DFT results

crystal & space group & case & method & remark & result & experimental value \\
\hline
trigonal HfSiC$_2$ & P3m1 & - & GGA-PBE & - & lowest optical phonon at the zone centre (negative if imaginary) 33.62 cm⁻¹ & - \\
orthorhombic CdAg$_3$ & Pnnm & biaxial ε$_∥$ = -1%, (100) plane & GGA-PBEsol & - & density of states within about 0.2 eV of the Fermi level 0.266 states/eV per atom; energy relative to the unstrained cell 1.839 meV/atom; mean in-plane stress, positive in tension -1.552 GPa & - \\
orthorhombic PbCsBr$_3$ & Pnma & - & DFT-LDA & doubtful: it includes the strain energy of another functional's geometry & energy of formation -1.5 eV per atom & - \\
monoclinic AlInCu$_2$O$_4$ & P2/m & - & GW (G0W0@PBE) & - & calculated band gap 2.1 eV & - \\
rhombohedral CuTi & R$\bar{3}$m & - & r²SCAN & doubtful: it includes the strain energy of another functional's geometry & energy of formation 0.2 eV per atom & CuTi (P4/nmm): formation enthalpy -22.2 kJ/mol (powder, calorimetry) \\
monoclinic Ga$_8$P$_3$As$_5$ & P2 & -2.25% [100] uniaxial strain, lateral dimensions fixed & GGA-PBEsol & - & hole mass (harmonic mean over directions) 0.142 m_e; energy relative to the unstrained cell 5.492 meV/atom; uniaxial stress, positive in tension -3.499 GPa & - \\
rhombohedral HgCdSeTe & R3m & - & CHGNet 0.3.0 (machine-learned potential) & - & volume 33 Å³ per atom & - \\
Ga$_5$InTe$_5$Se & - & isolated sheet & HSE06@PBE & doubtful & ionization potential 5.6 eV & - \\
hexagonal MoWTe$_4$ & P$\bar{6}$m2 & - & rev-vdW-DF2 & - & energy of formation -0.2 eV per atom & - \\
tetragonal Sn$_2$SeTe & P4/mmm & - & rSCAN & doubtful: it includes the strain energy of another functional's geometry & energy of formation -0.3 eV per atom & - \\
orthorhombic MoTiN$_2$ & Pmm2 & biaxial ε$_∥$ = +2%, (100) plane & DFT-LDA & doubtful & density of states within about 0.2 eV of the Fermi level 0.106 states/eV per atom & - \\
Li2Ti7V2O19 & C2/m & - & PBE+U & - & volume 12 Å³ per atom & - \\
hexagonal HgAgN & P$\bar{6}$m2 & - & GGA-PBEsol & - & density of states within about 0.2 eV of the Fermi level 0.117 states/eV per atom & - \\
BaSrTi2O6 & I4mm & +4.5% uniaxial strain along [100], other dimensions held & rigid-ion Morse (force field) & doubtful & energy relative to the unstrained cell 22.23 meV/atom; uniaxial stress, positive in tension 12.08 GPa & - \\
rock salt AlAs & Fm$\bar{3}$m & - & GFN1-xTB (tight binding) & - & volume 17 Å³ per atom & AlAs (F-43m): volume 22.67 Å³/atom (diffraction) \\
tetragonal BSbO$_4$ & I4$_1$/amd & - & r²SCAN & - & volume 9 Å³ per atom & - \\
zircon-type ScPO$_4$ & I4$_1$/amd & biaxial ε$_∥$ = +1%, (001) plane & HSE & - & calculated band gap 6.7 eV & unstrained ScPO4 (I41/amd): optical gap 7.5 eV (powder, exciton peak in VUV luminescence excitation spectrum) \\
cubic SnMn$_2$Cr & Fm$\bar{3}$m & - & DFT-LDA & doubtful & net moment 0.0 μB per atom & - \\
Ga4N2PAs & Imm2 & - & PBE+D3(BJ) & - & volume 20 Å³ per atom & - \\
rhombohedral InLuO$_3$ & R$\bar{3}$ & - & GGA-PBEsol & - & volume 13 Å³ per atom & - \\
tetragonal HfO$_2$ & - & biaxial ε$_∥$ = +0.75%, (001) plane & GGA-PBE & - & volume 11 Å³ per atom & unstrained HfO2 (P21/c): volume 11.53 Å³/atom (diffraction) \\
monoclinic VHf$_3$S$_8$ & P2/m & +2% uniaxial deformation along [010] & PBE+D3(BJ) & - & volume 21 Å³ per atom & - \\
trigonal BAlN$_2$ & P3m1 & - & rSCAN & - & calculated smallest direct gap 5.718 eV & - \\
tetragonal SnZnSc$_2$ & P4/mmm & using the Sc$_2$ZnPb cell parameters & GGA-PBEsol & without LO-TO splitting & top optical phonon 213 cm⁻¹ & - \\
trigonal V$_2$SSe$_3$ & P3m1 & biaxial ε$_∥$ = -2%, (0001) plane & optB86b-vdW & - & net moment 0.3 μB per atom & - \\
rhombohedral ZnCdNI & R3m & - & SevenNet-0 (machine-learned potential) & without LO-TO splitting & top optical phonon 292 cm⁻¹ & - \\
cubic ScSb & Fm$\bar{3}$m & using the ScSe cell parameters & GGA-PBE & - & elastic constant C44 17.26 GPa; Drude plasma energy (mean over directions) 3.700 eV; resistivity times mean free path, ρλ (mean over directions) 28.20 10⁻¹⁶ Ω m²; Poisson's ratio (Hill average) 0.347 & - \\
trigonal SnHf$_2$Cd$_3$O$_9$ & P3m1 & using the Pb$_3$Hf$_2$SnO$_9$ cell parameters & HSE06@PBE & - & calculated smallest direct gap 1.877 eV & - \\
trigonal MoWN$_2$ & P3m1 & ε$_{biax}$ = -4.5% in the (0001) plane, all other strains zero & PET-MAD-S 1.6 (machine-learned potential) & - & energy relative to the unstrained cell 71.24 meV/atom; mean in-plane stress, positive in tension -24.05 GPa & - \\
orthorhombic perovskite TiBaO$_3$ & - & +1% uniaxial deformation along [010] & MACE-MPA-0 (machine-learned potential) & - & volume 14 Å³ per atom & unstrained TiBaO3 (Amm2): volume 12.85 Å³/atom (diffraction) \\
orthorhombic ZrPbO$_3$ & Amm2 & biaxial ε$_∥$ = +1%, (001) plane & GGA-PBEsol & - & longest distance from Zr to its first shell of neighbours 2.200 Å; strain normal to the (001) plane -0.955 % & - \\
Sc3InN4 & Pm-3m & on the lattice of Sc3TiN4 & r²SCAN & - & lowest optical phonon at the zone centre (negative if imaginary) 174.5 cm⁻¹ & - \\